First-principles data

| Compound | Symmetry | System | experiment | Method | Remark | Highest-frequency Γ mode without LO–TO splitting [1/cm] |
|---|---|---|---|---|---|---|
| cubic Cu3SbTe4 | P-43m | - | - | PET-OMAD-S (machine-learned potential) | without LO-TO splitting | 166 |
| NaTl-type LiZn | Fd-3m | - | - | PET-OMAD-S (machine-learned potential) | without LO-TO splitting | 411 |
| trigonal ordered ZnS0.5Te0.5 | P3m1 | at 1 gigapascals | - | PBEsol | without LO-TO splitting | 305 |
| zinc-blende beryllium selenide | F-43m | - | BeSe (F-43m): highest zone-centre phonon 501 cm⁻¹ (film, Raman scattering) | PBEsol | without LO-TO splitting | 510 |
| trigonal SnAuPdSb | P3m1 | - | - | PBEsol | without LO-TO splitting | 187 |
| WVN2 | P-6m2 | - | - | PET-OMAD-S (machine-learned potential) | without LO-TO splitting | 597 |
| hexagonal VTaCN | P-6m2 | - | - | PBEsol | without LO-TO splitting | 719 |
| ScAlN2 | P-4m2 | - | - | PBEsol | without LO-TO splitting | 653 |
| hexagonal VTa2N3 | P-6m2 | - | - | PBEsol | without LO-TO splitting | 644 |
| WC-type NbN | P-6m2 | -2% biaxial strain in the (11-20) plane | - | PBEsol | without LO-TO splitting | 590 |
| tetragonal B2AsSb | P-4m2 | +2.4% (001) biaxial strain | - | PBEsol | without LO-TO splitting | 644 |
| tetragonal Ru2NbTi | P4/mmm | - | - | PBEsol | without LO-TO splitting | 297 |